Calculated properties

- Cs3SbOSe3 in Cmc2_1, no. 36: r²SCAN+rVV10 theoretical density 4.49 g cm⁻³, E_compound − E_competing phases 54 meV atom⁻¹, energy of cohesion 3.22 eV/atom
- SrCuSeF in P4/nmm, no. 129: r²SCAN+rVV10 theoretical density 5.80 g cm⁻³, E_compound − E_competing phases -23 meV atom⁻¹, energy of cohesion 4.70 eV/atom
- CaGaSn in Pnma, no. 62: r2SCAN formation energy per atom -0.51 eV/atom
- TaNbN2I2 in Pmm2, no. 25: r²SCAN+rVV10, for the best-conducting or the mean polarisation energy of the lowest-lying plasmon mode for the most conducting or the mean polarization 2.29 eV
- Na7Pd2As in C2/m, no spin: r2SCAN theoretical density 2.76 g cm⁻³, energy of cohesion 2.03 eV/atom, total density of states (TDOS) at EF 0.341 per eV per atom
- cubic K2Sn2O3: r2SCAN (remark: without LO-TO splitting) highest Γ-point phonon frequency 657 cm^-1
- rock-salt SnS in Fm-3m: HSE06 mean atomic volume 24.3 Å³/atom [lab value: volume 24.39 Å³/atom (diffraction)]
- CdGa2I2Br6 in P-3, no. 147: rev-vdW-DF2 mean atomic volume 35.9 Å³/atom
- LiGeBO4 in P6_3, no. 173: HSE06 theoretical bandgap energy 6.24 eV
- Hg3AsSe4I in P6_3mc, no. 186: r²SCAN+rVV10 electron band mass 0.25 m_e
- PbI2 in P6_3/mmc, no. 194, carriers: electrons: PBEsol, with HSE06's band energies acoustic-phonon share of the resistivity for electrons 0.0 %, DOS effective mass m*d of electrons with HSE06 band energies 1.17 m_e
- BeICl in P42/nmc, carriers: holes: a model fitted to full electron-phonon transport (PBEsol, on bands fitted to HSE06's, with spin-orbit coupling) p-type PF_max (averaged over directions, model fitted to full electron-phonon matrix elements) 6.9 μW/(cm K²)